Calculated properties

AM05 gives lithium hydride (space group Fm-3m) ((001)-plane biaxial strain: +2%) a calculated smallest direct gap of 2.763 eV.
DFT-PBEsol predicts that marcasite-type RuSb2 (space group Pnnm) has a volume of 21.0 Å³/atom. Experimentally, it has a volume of 21.05 Å³/atom (diffraction).
PET-MAD-S 1.6 (machine-learned potential) gives B2 CoAl (space group Pm-3m) (+1% biaxial strain in the (110) plane) (remark: without LO-TO splitting) a top optical phonon of 354 cm-1.
DFT-PBE predicts that Sr2TiSnO6 (space group I4/m) (+1% axial strain in the [001] direction) has a mean transverse strain of -0.299 %.
DFT-PBE gives TiNb (space group Pm-3m) a volume of 17.4 Å³/atom.
GW (G0W0@PBE) predicts that WO3 (space group P4/nmm) (remark: doubtful: the k-mesh, or the interpolation on it, may be too coarse) has a calculated band gap of 1.08 eV. When WO3 (monoclinic) is measured, the band gap is 2.6 eV (approximate value).
DFT-PBEsol predicts that Al3NPAs (space group P3m1) (-2.4% uniaxial strain along [0001]) has a volume of 17.3 Å³/atom.
PBE+D3(BJ) predicts that Li2HOI (space group Pnma) (remark: doubtful) has a hole mass (harmonic mean over directions) of 1.589 m_e.
B3LYP gives ordered Mg0.5Zn0.5O (space group P3m1) a calculated smallest direct gap of 3.751 eV. When Mg0.5Zn0.5O (alloy, P63mc) is measured, the band gap is 4.5 eV (film).
PBE+D3(BJ) predicts that In4P3Cl3 (space group P-1) ((001)-plane biaxial strain: +2%) has a lattice constant a of 4.229 Å, a lattice constant b of 6.938 Å, a lattice constant c of 8.619 Å, a density of 4.335 g/cm³, a mean distance to the nearest neighbour of 2.558 Å and a shortest distance from Cl to its first shell of neighbours of 2.641 Å.
PBE0@PBE gives BeZn3S4 (space group P3m1) a calculated band gap of 4.56 eV.
DFT-PBEsol predicts that YAl3Ga2N6 (space group P3m1) ((0001)-plane biaxial strain: -1.2%) has a strain normal to the (0001) plane of 0.386 %.
DFT (LDA) predicts that YGa2AlN4 (space group Pm) has an energy of formation of -1.20 eV/atom.
MACE-MPA-0 (machine-learned potential) predicts that Li2ReMoO6 (space group R-3) has a volume of 11.0 Å³/atom.
CHGNet 0.3.0 (machine-learned potential) predicts that ZrSi3O8 (space group P-4m2) (at 12 GPa) has a volume of 9.7 Å³/atom.
DFT-PBEsol gives BaSrRu2O6 (space group Fm-3m) ((111)-plane biaxial strain: -1%) a volume of 12.2 Å³/atom.
DFT-PBE predicts that a two-dimensional (2D) nanosheet of HfZr2Se5Te has an ionization energy of 5.13 eV.
DFT-PBE predicts that cubic perovskite PbMoO3 has a bulk modulus of 188 GPa.
vdW-DF-C09 gives WMoO6 (space group Cmm2) (remark: doubtful) a mean electron mass of 0.40 m_e.
DFT-PBEsol predicts that Mg3Pb3S4Se2 (space group Cm) has a hole mass (harmonic mean over directions) of 0.543 m_e.
DFT (LDA) gives ordered PtGe0.5Si0.5 (space group Cm) a mean distance from the Pt site to its 10 nearest neighbours of 2.686 Å.
MACE-MPA-0 (machine-learned potential) predicts that SnWS2Se2 (space group P3m1) (remark: doubtful: it includes the strain energy of another functional's geometry) has an energy of formation of -0.25 eV/atom.
r2SCAN+rVV10 gives TaMoSe4 (space group P2/m) (at 1 GPa) a density of states within about 0.2 eV of the Fermi level of 0.513 states/eV per atom.
DFT-PBEsol predicts that InFeO3 (space group R-3c) has an energy of formation of -1.35 eV/atom.
DFT-PBEsol predicts that PtAl (space group R-3m) has a longitudinal speed of sound in a polycrystal of 4.669 km/s, a transverse speed of sound in a polycrystal of 2.219 km/s and an elastic Debye temperature of 303.5 K.
DFT-PBEsol gives ordered Ge0.5Si0.5O2 (space group I-4) ((110)-plane biaxial strain: +2.4%) an energy relative to the unstrained cell of 3.190 meV/atom and a mean in-plane stress, positive in tension of 1.642 GPa.
DFT-r2SCAN predicts that Mo3InTe3 (space group P6_3/m) has an energy of formation of -0.29 eV/atom.
PET-OMat-S+D3(BJ) (machine-learned potential) predicts that Sn2HfS6 (space group P-3m1) has an energy of formation of -0.93 eV/atom.
DFT-PBEsol predicts that Fe2PtNi9 (space group Cmmm) has a density of states within about 0.4 eV of the Fermi level of 1.097 states/eV per atom, a spin polarisation near the Fermi level of -49.95 % and a largest spin moment on one atom of 2.816 μB.
DFT-PBE gives Li2PbSrH6 (space group P4/mmm) a volume of 11.0 Å³/atom.
MACE-MPA-0 (machine-learned potential) predicts that YScO3 (space group Pnma) (+3% biaxial strain in the (001) plane) has a volume of 13.0 Å³/atom.
DFT-PBE predicts that Na5LiF6 (space group C2/m) (-1% axial strain in the [100] direction) has a mean electron mass of 0.59 m_e.